| Formula | Symmetry | Theory | Band gap Eg neglecting spin-orbit coupling (r2SCAN) [eV] | measured |
|---|---|---|---|---|
| InPS₄ | I4̄ | r²SCAN | 2.86 | band gap = 3.44 eV |
| Ba₂ZnS₃ | Pnma | r²SCAN | 2.42 | band gap = 3.18 eV (powder, optical absorption spectrum) |